Computed values

- K2NdP5O15 (Cc): r2SCAN refractive index for polarisation parallel to the b-axis 1.571, refractive index for light polarized at θ = 76° from z and φ = 180° from x 1.578, refractive index for light polarized at θ = 14° from z and φ = 0° from x 1.590
- In<sub>3</sub>AsP<sub>2</sub> (Cc): r2SCAN and r2SCAN+rVV10 refractive index for light polarized at θ = 73° from z and φ = 0° from x 3.238, refractive index for polarisation parallel to the b-axis 3.238, refractive index for light polarized at θ = 17° from z and φ = 180° from x 3.239
- AlGaMgSe<sub>4</sub> (I-4): r2SCAN n (E ⊥ c) 2.309, refractive index n<sub>c</sub> (E ∥ c) 2.361
- K2ZnBr4 (P21): r2SCAN and r2SCAN+rVV10 refractive index for light polarized at θ = 28° from z and φ = 180° from x 1.671, refractive index for light polarized at θ = 62° from z and φ = 0° from x 1.673, refractive index for polarisation parallel to the b-axis 1.679
- Cr<sub>2</sub>AgYO<sub>8</sub> (I-4): r2SCAN n (E ⊥ c) 2.418, refractive index n<sub>c</sub> (E ∥ c) 2.323
- ordered SiSe<sub>0.5</sub>S<sub>1.5</sub> (Cm): r2SCAN refractive index for light polarized at θ = 57° from z and φ = 180° from x 1.862, refractive index for light polarized at θ = 33° from z and φ = 0° from x 1.946, refractive index for polarisation parallel to the b-axis 2.253
- ordered CdTe<sub>0.5</sub>S<sub>0.5</sub> (I-42d): r2SCAN n (E ⊥ c) 2.564, refractive index n<sub>c</sub> (E ∥ c) 2.583
- AlInMgS<sub>4</sub> (I-4): r2SCAN n (E ⊥ c) 2.105, refractive index n<sub>c</sub> (E ∥ c) 2.131
- Na(C<sub>2</sub>H<sub>5</sub>O<sub>2</sub>N)(NO<sub>3</sub>) (Cc): r2SCAN refractive index for light polarized at θ = 71° from z and φ = 0° from x 1.417, refractive index for light polarized at θ = 19° from z and φ = 180° from x 1.541, refractive index for polarisation parallel to the b-axis 1.557
- Ge<sub>2</sub>OF<sub>4</sub> (Cc): r2SCAN and r2SCAN+rVV10 refractive index for light polarized at θ = 31° from z and φ = 0° from x 1.525, refractive index for light polarized at θ = 59° from z and φ = 180° from x 1.551, refractive index for polarisation parallel to the b-axis 1.568
- tetragonal TiZn<sub>2</sub>O<sub>4</sub>: r2SCAN n (E ⊥ c) 2.202, refractive index n<sub>c</sub> (E ∥ c) 2.211; vs experiment: TiZn2O4 (Fd-3m): refractive index 2.17 (at 589 nm)
- Ga<sub>2</sub>Mg<sub>3</sub>Se<sub>6</sub> (R3): r2SCAN and r2SCAN+rVV10 n (E ⊥ c) 2.293, refractive index n<sub>c</sub> (E ∥ c) 2.277
- LiSiBO<sub>4</sub> (I-4): r2SCAN n (E ⊥ c) 1.612, refractive index n<sub>c</sub> (E ∥ c) 1.622
- BaSrAl4O8 (Imm2): r2SCAN n<sub>a</sub> 1.692, refractive index for polarisation parallel to the b-axis 1.704, refractive index n<sub>c</sub> (E ∥ c) 1.687
- Sr2ScAlS5 (Cmc21): r2SCAN n<sub>a</sub> 2.306, refractive index for polarisation parallel to the b-axis 2.248, refractive index n<sub>c</sub> (E ∥ c) 2.213
- AgC<sub>4</sub>N<sub>3</sub> (Ima2): r2SCAN n<sub>a</sub> 1.975, refractive index for polarisation parallel to the b-axis 1.627, refractive index n<sub>c</sub> (E ∥ c) 1.897
- BiSr<sub>4</sub>SbO (I4mm): r2SCAN and r2SCAN+rVV10 n (E ⊥ c) 2.789, refractive index n<sub>c</sub> (E ∥ c) 2.696
- Ga<sub>2</sub>S<sub>3</sub> (Cm): r2SCAN refractive index for light polarized at θ = 82° from z and φ = 180° from x 2.143, refractive index for light polarized at θ = 8° from z and φ = 0° from x 2.244, refractive index for polarisation parallel to the b-axis 2.269
- monoclinic Ga2TeSeS (Cc): r2SCAN and r2SCAN+rVV10 refractive index for light polarized at θ = 63° from z and φ = 0° from x 2.572, refractive index for polarisation parallel to the b-axis 2.606, refractive index for light polarized at θ = 27° from z and φ = 180° from x 2.714
- Ti<sub>8</sub>SrBa<sub>7</sub>O<sub>24</sub> (I4mm): r2SCAN n (E ⊥ c) 2.384, refractive index n<sub>c</sub> (E ∥ c) 2.242
- 21R-SiC: r2SCAN n (E ⊥ c) 2.558, refractive index n<sub>c</sub> (E ∥ c) 2.592; vs experiment: SiC (P63mc): refractive index 2.648 (at 546.1 nm, in the basal plane, minimum deviation); SiC (moissanite, P63mc): refractive index 2.654 (single crystal, at 755 nm, along c)
- BeCdSi2P4 (I-4): r2SCAN n (E ⊥ c) 3.051, refractive index n<sub>c</sub> (E ∥ c) 3.086
- ordered Ga<sub>0.5</sub>Al<sub>0.5</sub>P (P-4m2): r2SCAN n (E ⊥ c) 2.887, refractive index n<sub>c</sub> (E ∥ c) 2.884
- CaSb<sub>2</sub>S<sub>4</sub> (C2): r2SCAN refractive index for polarisation parallel to the b-axis 2.397, refractive index for light polarized at θ = 38° from z and φ = 180° from x 2.812, refractive index for light polarized at θ = 52° from z and φ = 0° from x 2.823